Compound	Symmetry	Case	expt.	Functional	Result
C1 Ge7	#215	-	-	GFN1-xTB (tight binding)	K_0 84 GPa
CuPt-ordered InP0.5As0.5	-	-	-	GFN1-xTB (tight binding)	total-energy difference E − E_P3m1 -4.67 meV atom⁻¹
orthorhombic tridymite (silicon dioxide)	#20	+1.2% axial strain in the [100] direction	unstrained SiO2 (C2221): volume = 15.08 Å³/atom (diffraction)	DFT-PBE	V/N 16.0 A^3/atom
C5 Ta3 W2	#139	at p = 6 GPa	-	DFT-PBE	calculated bandgap energy 0.00 eV